Computed values

Q: What does EAM (force field) give for tetragonal NiCo5Fe2 (I4/mmm)?
A: The cell volume per atom is 11.2 Å3/atom.

Task: estimate the DFT-r2SCAN result for KU2Se6 (Immm).
Answer: total magnetic moment per atom 0.47 μB per atom

Q: What does DFT-HSE06 give for tetragonal CdNaAsO4 (I-4) (constrained to the NaZnAsO4 lattice)?
A: The theoretical band gap is 4.28 eV.

Task: estimate the DFT-PBEsol result for monoclinic FeNbO4 (P2/c) (-1% biaxial strain in the (001) plane).
Answer: cell volume per atom 10.7 Å3/atom
As measured, unstrained FeNbO4 (P2/c) has a volume of 10.82 Å³/atom (diffraction).